antifluorite Na₂Se (space group Fm3̄m); PBEsol; average high-frequency dielectric constant 3.968; zero-frequency electronic refractive index (directional average) 1.992; birefringence (n_e − n_o) 0.000
Ti₃Pd₅ (space group P4/mmm), (110) surface, 9.3-Å-thick slab; r2SCAN (remark: doubtful: it includes the strain energy of another functional's geometry); γ_surf 1.66 J m-2
Ga₂PSb (space group Pmn2₁), (110) surface, 10.7-Å-thick slab; PBE; CBM depth below vacuum 3.94 eV
calcite-type GaBO₃, neutral vacancy on the gallium sublattice (V_Ga), 40-atom cell, chemical potentials of the pure elements; PBE; defect formation enthalpy ΔH_f 9.54 eV
InGaP₂ (space group P3m1), (112̄0) surface, 4.0-Å-thick slab; PBEsol; mean nearest-neighbour distance 2.340 angstrom; geometric slab thickness excluding atomic radii 2.628 angstrom; shortest interatomic distance 2.290 angstrom
GeSi₃H, ultrathin sheet, Cl-terminated in place of the outermost H; PBE; calculated minimum direct band gap 0.766 eV
MnCoP (space group Pnma); PBEsol; net magnetization 0.96 μB per atom [observed: net moment = 1.01 μB/atom (from the magnetisation)]
diaspore (HAlO₂) (space group Pnma), (010) surface, 4.3-Å-thick slab; WC (remark: doubtful: it includes the strain energy of another functional's geometry); γ_surf 2.23 J m-2 [observed: HAlO2 (boehmite, Cmcm): mean surface energy = 0.5 J/m²]
MgCd₃Zn₂O₆ (space group P3m1), neutral antisite zinc on the cadmium sublattice (Zn_Cd) (site 3 of 3), 48 atoms per supercell; HSEsol; calculated widest gap in the density of states around E_F 1.454 eV; calculated HOMO-LUMO gap 1.454 eV
InSbTe₃, ultrathin sheet; PBEsol (remark: doubtful); CBM depth below vacuum 4.95 eV
ZrTa₂C₃ (space group P3̄m1), neutral antisite tantalum on the zirconium sublattice (Ta_Zr), 24 atoms per supercell; PBEsol; average outward movement of the atoms coordinating the defect site -0.047 angstrom; largest displacement of a host atom 0.047 angstrom
Al₂NP (space group R3̄m), (112̄0) surface, 4.7-Å-thick slab; SevenNet-0 (machine-learned potential); γ_surf 0.88 J m-2